At the B3LYP level, crocoite (PbCrO₄) shows a bulk modulus B of 25 GPa. Measurements on it find a bulk modulus of 57 GPa (powder, 295 K, X-ray diffraction in a diamond cell).
According to revTPSS, bismoclite (BiOCl) has a unit-cell parameter a of 3.903 Å and a cell length c of 7.454 Å. As measured, it has a = 3.883, c = 7.347 Å (tetragonal).
At the vdW-DF3-opt2 level, B2 CsCl shows a theoretical direct band gap of 5.24 eV. Experimentally, it has a band gap of 8.4 eV (approximate, exciton absorption not clearly separated, optical absorption).
According to r2SCANh, scheelite SrWO₄ has a highest Γ-point phonon frequency including LO-TO splitting of 951 cm^-1.
According to LC-ωPBE, tetragonal CsAuBr3 perovskite [I4/mmm] (on the r2SCAN+rVV10 structure) has a theoretical direct band gap of 4.56 eV. Experiment gives it a band gap of 1.6 eV (optical measurement).
According to DFT-PBE, rock-salt MnO [Fm-3m] (remark: the mean of the levels into which its lower symmetry splits it) has a TO phonon frequency at Γ of 141 cm^-1. As measured, it has a zone-centre TO phonon of 268 cm⁻¹ (298 K, infrared absorption).
At the HSEsol level, A15 Mo₃Si [Pm-3n] shows a bulk modulus B of 295 GPa.
According to vdW-DF3-opt2, BaV₂O₆·H₂O [P2₁2₁2₁] has a formation energy per atom of -2.37 eV atom⁻¹.